First-principles data

## Pt4GeV (P-6m2), -1.2% biaxial strain in the (0001) plane
LAK results
remark: doubtful: the average over energy may be far from the value at the Fermi level itself, and can even change the other way
density of states within about 0.2 eV of the Fermi level: 0.777 states/eV per atom

## WAsF (No. 187)
rev-vdW-DF2 results
density of states within about 0.2 eV of the Fermi level: 0.909 states/eV per atom

## ordered Sn$_{0.5}$Ge$_{0.5}$Pb$_3$ (No. 111), (001) in-plane biaxial strain of +1.5%, no out-of-plane cell relaxation
PBEsol results
density of states within about 0.2 eV of the Fermi level: 0.275 states/eV per atom

## CoNiGeSi (No. 4)
LDA results
density of states within about 0.2 eV of the Fermi level: 0.474 states/eV per atom

## Ta2TiC3 (P-3m1), -2.25% biaxial strain in the (11-20) plane
r2SCAN results
remark: doubtful: the average over energy may be far from the value at the Fermi level itself, and can even change the other way
density of states within about 0.2 eV of the Fermi level: 0.298 states/eV per atom

## YbPd2Pb2 (I4/mmm), at 1.5 GPa
PW91 results
remark: doubtful: the average over energy may be far from the value at the Fermi level itself, and can even change the other way
density of states within about 0.2 eV of the Fermi level: 1.090 states/eV per atom

## LiMnO2 (R3m)
r²SCAN+rVV10 results
remark: not the ground state
density of states within about 0.2 eV of the Fermi level: 0.583 states/eV per atom
mean Fermi velocity: 1.483 10⁵ m/s
spin polarisation near the Fermi level: 100 %
largest spin moment on one atom: 3.801 μB
observed: LiMnO2 (Pmmn): ordered moment 3.69 μB (for Mn, at 11 K, by neutron diffraction, on a powder)

## β-In2Se3 (R-3m)
PBE+rVV10L results
density of states within about 0.2 eV of the Fermi level: 0.069 states/eV per atom

## ZrW2TiSi4 (Pmm2), at 4 GPa
LAK results
density of states within about 0.2 eV of the Fermi level: 0.366 states/eV per atom

## LiNi (No. 221)
LAK results
remark: doubtful
density of states within about 0.2 eV of the Fermi level: 0.672 states/eV per atom

## inverse Heusler Fe$_2$NiSi
revPBE results
density of states within about 0.2 eV of the Fermi level: 0.842 states/eV per atom
mean Fermi velocity: 3.093 10⁵ m/s
spin polarisation near the Fermi level: -47.90 %
largest spin moment on one atom: 2.565 μB

## PtNiAl$_2$ (No. 31), biaxially strained by +1.5% in the (100) plane
PBE results
density of states within about 0.2 eV of the Fermi level: 0.374 states/eV per atom
energy relative to the unstrained cell: 3.279 meV/atom
mean in-plane stress, positive in tension: 2.521 GPa

## Hg6PAs (P-6m2), at 0.5 GPa
revPBE results
density of states within about 0.2 eV of the Fermi level: 0.464 states/eV per atom

## Ta$_3$W$_3$N$_4$ (No. 99), -1% [110] uniaxial strain
PBEsol results
density of states within about 0.2 eV of the Fermi level: 0.278 states/eV per atom
energy relative to the unstrained cell: 2.524 meV/atom
uniaxial stress, positive in tension: -6.993 GPa

## Fe$_2$As (No. 129)
LDA results
density of states within about 0.2 eV of the Fermi level: 1.113 states/eV per atom
spin polarisation near the Fermi level: -58.47 %
largest spin moment on one atom: 2.052 μB
observed: ordered moment 1.28 μB (Cu2Sb type, for Fe, M(I) site)

## Pt4GeSi (P-6m2), at 2.5 GPa
AM05 results
density of states within about 0.2 eV of the Fermi level: 0.482 states/eV per atom

## Ta$_2$Se$_5$ (No. 65), under 2 GPa
LDA results
remark: doubtful: the average over energy may be far from the value at the Fermi level itself, and can even change the other way
density of states within about 0.2 eV of the Fermi level: 0.590 states/eV per atom

## fcc Ru
PBE results
density of states within about 0.2 eV of the Fermi level: 1.114 states/eV per atom
mean Fermi velocity: 6.648 10⁵ m/s
shear modulus (Hill average): 182.6 GPa
Young's modulus (Hill average): 457.5 GPa
elastic constant C11: 469.1 GPa
elastic constant C12: 227.2 GPa
observed: Ru (P63/mmc): Young's modulus 413.7 GPa (polycrystal, 293 K); Ru (hcp, P63/mmc): shear modulus 173 GPa (298 K, annealed)

## AuO$_2$F$_6$ (No. 2), (001) in-plane biaxial strain of +4.5%, no out-of-plane cell relaxation
r²SCAN+D3(BJ) results
remark: doubtful: the average over energy may be far from the value at the Fermi level itself, and can even change the other way
density of states within about 0.2 eV of the Fermi level: 0.749 states/eV per atom

## PtPd3Ni2Si3 (Amm2), +3% uniaxial strain along [100]
LDA results
density of states within about 0.2 eV of the Fermi level: 0.233 states/eV per atom
energy relative to the unstrained cell: 3.963 meV/atom
uniaxial stress, positive in tension: 3.336 GPa

## TaVCN (No. 25), under 4 GPa
r2SCAN results
density of states within about 0.2 eV of the Fermi level: 0.696 states/eV per atom
mean Fermi velocity: 2.703 10⁵ m/s

## hcp La
optB88-vdW results
density of states within about 0.2 eV of the Fermi level: 1.921 states/eV per atom

## TiSe (No. 194), biaxially strained by +2.4% in the (0001) plane
vdW-DF-C09 results
density of states within about 0.2 eV of the Fermi level: 0.797 states/eV per atom
mean Fermi velocity: 2.429 10⁵ m/s
energy relative to the unstrained cell: 12.23 meV/atom
mean in-plane stress, positive in tension: 3.514 GPa

## D022 TiAl$_3$ (No. 139), under 6 GPa
r2SCAN results
density of states within about 0.2 eV of the Fermi level: 0.384 states/eV per atom
mean Fermi velocity: 5.144 10⁵ m/s